Calculated properties

According to r²SCAN, Ca2NdNbO6 in Pc (remark: 4f levels left out) has a calculated E_g of 4.17 eV.
According to HSE, CsNaHfTe3 in No. 63 has a calculated E_g of 0.90 eV.
At the r²SCAN level, HgAuSeF in No. 51 shows a calculated E_g of 0.00 eV.
At the GGA-PBEsol level, Sr2Rh12Sn7 in No. 174 shows a calculated E_g of 0.00 eV.
According to GW (G0W0 from r²SCAN), GeP2S6 in No. 146 (start: r²SCAN) has a calculated E_g of 1.97 eV.
According to an optimally tuned hybrid with spin-orbit coupling, LaCO in No. 12 has a calculated E_g of 5.23 eV.
At the r²SCAN level, Cd4GeS6 in No. 9 shows a calculated E_g of 1.86 eV. Measurements on it find a band gap of 2.49 eV (single crystal, direct, photocurrent quantum yield spectra).
At the HSE level, Li4Lu2O5 in No. 65 shows a calculated E_g of 4.42 eV.
According to HSE, AgSnON in No. 26 has a calculated E_g of 1.14 eV.
At the r²SCAN level, Pb2P3O10 in No. 8 shows a calculated E_g of 0.00 eV.
At the HSE level, CuMg2AlTe4 in No. 121 shows a calculated E_g of 2.50 eV.
According to HSE, Hg2ZnS3 in No. 36 has a calculated E_g of 1.29 eV.
At the HSE level, rutile SnO2 shows a calculated E_g of 2.84 eV. Experimentally, it has a band gap of 3.8 eV (rutile, powder, UV-vis-NIR diffuse reflectance).
At the r²SCANh level, Ca2Si2Sb3P in No. 5 shows a calculated E_g of 1.17 eV.
At the r²SCAN level, TbNiZn11 in No. 12 (remark: 4f levels left out) shows a calculated E_g of 0.00 eV.
According to r²SCAN+rVV10, CdClF in No. 129 has a calculated E_g of 3.00 eV.
At the HSE level, Ba3Zr2S7 in I4/mmm shows a calculated E_g of 1.24 eV. When Ba3Zr2S7 (P42/mnm) is measured, the band gap is 1.28 eV (single crystal, 295 K, photoluminescence peak).
According to HSE, K2SO3 in P-3m1 has a calculated E_g of 6.38 eV.
According to HSE, SrCuSF in P4/nmm has a calculated E_g of 2.96 eV. Measurements on it find a band gap of 3.1 eV.
At the r²SCAN+rVV10 level, ZnGeBiAs in No. 24 shows a calculated E_g of 0.00 eV.
According to HSE, Lu3AlO6 in Cmc21 has a calculated E_g of 5.83 eV.
At the r²SCAN level, Li2BaI4 in No. 66 shows a calculated E_g of 4.20 eV.
According to r²SCAN, GdAgSn in P63mc has a calculated E_g of 0.00 eV.
At the HSE level, AgInSeS in No. 9 shows a calculated E_g of 1.22 eV.
According to G0W0 with spin-orbit coupling, Cs2Te3 in No. 36 has a calculated E_g of 1.57 eV.
At the HSE level, AgPN2 in No. 122 shows a calculated E_g of 3.40 eV.
According to HSE, LaGaSe2 in No. 6 has a calculated E_g of 0.95 eV.
At the HSE level, Mg4MnTe5 in No. 82 shows a calculated E_g of 3.28 eV.
At the HSE level, CdSc2O4 in Fd-3m shows a calculated E_g of 4.50 eV.
At the HSE level, KNbAs2O8 in No. 14 shows a calculated E_g of 5.31 eV.
According to DD-r²SCANH with spin-orbit coupling, Cd5OS4 in No. 82 has a calculated E_g of 2.16 eV.
According to r²SCAN, half-Heusler LiAuSb has a calculated E_g of 0.00 eV.